First-principles data

Formula  Symmetry  Case  experiment  Method  Remark  Maximum zone-center phonon frequency (no LO-TO splitting) [cm⁻¹]
high quartz (SiO2)  -  -  SiO2 (rutile (stishovite), P42/mnm): highest zone-centre phonon 967 cm⁻¹ (Raman scattering)  Tersoff (force field)  without LO-TO splitting  1241
HfPtS4  P2/m  -  -  PBE+D3(BJ)  without LO-TO splitting  347
TlCu2Br3  Cmcm, No. 63  -  -  AM05  without LO-TO splitting  217
ZnTiSn  P63/mmc, No. 194  -  -  PET-OMat-S (machine-learned potential)  without LO-TO splitting  187
TaNbSe8  P422  -  -  PET-MAD-S 1.6 (machine-learned potential)  without LO-TO splitting  233
PbSnPBi  R3m, No. 160  -  -  revPBE+D3(BJ)  without LO-TO splitting  351
RbK2Mn2F7  I4/mmm, No. 139  +1% biaxial strain in the (001) plane  -  DFT-PBE  not the ground state; without LO-TO splitting  391
Hf2TiCN2  Imm2  -  -  PET-OMAD-S (machine-learned potential)  without LO-TO splitting  655